Computed values

formula & space group & case & functional & remark & result & observed \\
\hline
MgCd5S3Te3 & Pm & - & PBE & - & calculated widest gap near the Fermi level 0.585 eV; calculated gap between filled and empty levels 0.585 eV & - \\
HfTi3O8 & #10 & Ta at the Ti position (site 1 of 2), 1/6 substitution & PBEsol & doubtful: the moment doesn't fit the electron count, so bands are partly filled on this k-mesh & calculated widest gap near the Fermi level 2.200 eV; calculated gap between filled and empty levels 0.000 eV & - \\
Mg2Cd2ZnTe5 & #8 & - & PBEsol+D3 & - & calculated widest gap near the Fermi level 1.396 eV; calculated gap between filled and empty levels 1.396 eV & - \\
hafnium(IV) selenide (HfSe2) & - & Br at the Se position in a sheet, 12.5% Br-doped & PBEsol & - & calculated widest gap near the Fermi level 0.389 eV; calculated gap between filled and empty levels 0.000 eV & - \\
Sn2S3Se & R-3m & - & r2SCAN+D3(BJ) & - & calculated widest gap near the Fermi level 1.039 eV; calculated gap between filled and empty levels 1.039 eV & - \\
Ge2SiN4 & Cc & - & LDA & - & calculated widest gap near the Fermi level 2.666 eV; calculated gap between filled and empty levels 2.666 eV & - \\
Li4Cd2SiGeO8 & #6 & neutral Cd vacancy (site 1 of 2), periodic cell with 32 atoms & PBEsol & - & calculated widest gap near the Fermi level 2.630 eV; calculated gap between filled and empty levels 0.000 eV & - \\
ScInN2 & #166 & neutral Sc vacancy, periodic cell with 28 atoms & PBEsol & - & calculated widest gap near the Fermi level 2.258 eV; calculated gap between filled and empty levels 0.000 eV & - \\
stannic sulfide (SnS2) & - & As at the S position in a sheet, 1/24 substitution & HSE06+D3(BJ) & - & calculated widest gap near the Fermi level 1.185 eV; calculated gap between filled and empty levels 0.524 eV; net spin moment of the cell 1 μB; largest spin moment on one atom 0.246 μB & - \\
In2AlGaS6 & R3 & Cd substituting for In (site 1 of 2), 1 in 6 & SCAN & - & calculated widest gap near the Fermi level 1.350 eV; calculated gap between filled and empty levels 0.000 eV & - \\
GeSi5 & #2 & As at the Ge position, 1/4 substitution & GFN1-xTB (tight binding) & - & calculated widest gap near the Fermi level 0.454 eV; calculated gap between filled and empty levels 0.000 eV & - \\
Mo2SSeTe2 & #156 & neutral S on the Se site, periodic cell with 24 atoms & LDA & - & calculated widest gap near the Fermi level 0.480 eV; calculated gap between filled and empty levels 0.480 eV & - \\
hexagonal lanthanum sesquioxide & - & neutral O vacancy (6-fold site), +1.5% biaxial strain in the (0001) plane, 30-atom supercell & PBE & - & calculated widest gap near the Fermi level 3.008 eV; calculated gap between filled and empty levels 0.379 eV & undoped La2O3 (P-3m1): band gap = 6.0 eV (indirect, approximate) \\
wurtzite boron monophosphide & - & neutral B vacancy, periodic cell with 36 atoms & HSEsol & - & calculated widest gap near the Fermi level 0.818 eV; calculated gap between filled and empty levels 0.000 eV & undoped BP (F-43m): band gap = 2.0 eV (300 K) \\
GeSi2O6 & #5 & Al at the Si position, 12.5% Al-doped & PBE & - & calculated widest gap near the Fermi level 4.341 eV; calculated gap between filled and empty levels 0.020 eV & - \\
AlGa5Se6 & - & sheet & HSE06@PBE & - & calculated widest gap near the Fermi level 2.701 eV; calculated gap between filled and empty levels 2.701 eV & - \\
LaAs3O9 & C2221 & - & HSE06@PBE & - & calculated widest gap near the Fermi level 4.803 eV; calculated gap between filled and empty levels 4.803 eV & - \\
Sn3N4 & P31c & Ce substituting for Sn (site 1 of 2), 1 in 12 & HSE06 & - & calculated widest gap near the Fermi level 1.623 eV; calculated gap between filled and empty levels 1.623 eV & undoped Sn3N4 (γ, spinel, Fd-3m): band gap = 1.55 eV \\
Al7P2As2Sb3 & #8 & Se at the As position (site 1 of 2), 1/6 substitution & HSE06 & - & calculated widest gap near the Fermi level 0.586 eV; largest spin moment on one atom 0.026 μB & - \\
ZnSb2O4 & P42/mbc & neutral O vacancy (next to 1 Sb and 2 Zn), 28-atom cell & PBE0@PBE & - & calculated widest gap near the Fermi level 2.469 eV; calculated gap between filled and empty levels 2.469 eV & - \\
Zn2Cd2Se3Te & #156 & - & PBE & - & calculated widest gap near the Fermi level 0.586 eV; calculated gap between filled and empty levels 0.586 eV & - \\
Ge3Si3N8 & #159 & neutral interstitial Ge, periodic cell with 28 atoms & HSE06@PBE & - & calculated widest gap near the Fermi level 2.250 eV; calculated gap between filled and empty levels 1.847 eV & - \\
Zr2SiGeO8 & #82 & neutral interstitial O, periodic cell with 24 atoms & HSE06@PBE & - & calculated widest gap near the Fermi level 5.978 eV; calculated gap between filled and empty levels 5.978 eV & - \\
Ba2SnTiO6 & #38 & neutral O vacancy (next to 1 Sn and 1 Ti), periodic cell with 30 atoms & r2SCAN0 & - & calculated widest gap near the Fermi level 2.974 eV; calculated gap between filled and empty levels 2.974 eV & - \\
GeSi3O8 & #5 & neutral interstitial O, periodic cell with 24 atoms & PBE0@PBE & - & calculated widest gap near the Fermi level 6.916 eV; calculated gap between filled and empty levels 6.916 eV & - \\
MgZn2O3 & #8 & Ga at the Zn position (site 2 of 4), 1/12 substitution & PBE & - & calculated widest gap near the Fermi level 1.199 eV; calculated gap between filled and empty levels 0.000 eV & MgZn2O3 (alloy, P63mc): band gap = 3.99 eV (film, optical transmission) \\
Ge3SiO8 & #65 & - & r2SCAN & - & calculated widest gap near the Fermi level 3.107 eV; calculated gap between filled and empty levels 3.107 eV & - \\
YIn2GaN4 & Cm & neutral Ga-on-Y antisite, 32-atom cell & HSEsol & - & calculated widest gap near the Fermi level 1.376 eV; calculated gap between filled and empty levels 1.376 eV & - \\
InGaAlN3 & #156 & Cd at the In position (site 1 of 2), 1/6 substitution & PBEsol & - & calculated widest gap near the Fermi level 0.672 eV; calculated gap between filled and empty levels 0.000 eV & - \\
BaSrZr2O6 & #44 & - & rev-vdW-DF2 & - & calculated widest gap near the Fermi level 3.614 eV; calculated gap between filled and empty levels 3.614 eV & - \\
CdAl2SnO6 & #164 & neutral Li in an interstitial position, periodic cell with 30 atoms & PBEsol & - & calculated widest gap near the Fermi level 0.451 eV; calculated gap between filled and empty levels 0.000 eV & - \\
Al2GaNP2 & #156 & - & HSE06 & - & calculated widest gap near the Fermi level 0.205 eV; calculated gap between filled and empty levels 0.205 eV & - \\